Within DFT-PBEsol, monoclinic GaIn₃N₄ (Pm) (under +2.4% shear between [010] and [100]) (remark: without LO-TO splitting) is found to have a highest-frequency Γ mode without LO–TO splitting of 610 cm^-1.

As measured, AlN (F-43m) has a highest zone-centre phonon of 646 cm⁻¹ (film, infrared spectroscopic ellipsometry). zinc-blende AlN (+1% (111) biaxial strain) was studied in PW91 (remark: without LO-TO splitting), where its highest-frequency Γ mode without LO–TO splitting equals 631 cm^-1.

Within DFT-PBEsol, Cs2LiGaH4F2 (C2/m) (-2% uniaxial strain along [001]) (remark: without LO-TO splitting) is found to have a highest-frequency Γ mode without LO–TO splitting of 1500 cm^-1.

Experimentally, GaS (P63/mmc) has a highest zone-centre phonon of 360 cm⁻¹ (hexagonal layered, 300 K, Raman spectroscopy). Within PBE+D3(BJ), β-GaS (remark: without LO-TO splitting) is found to have a highest-frequency Γ mode without LO–TO splitting of 359 cm^-1.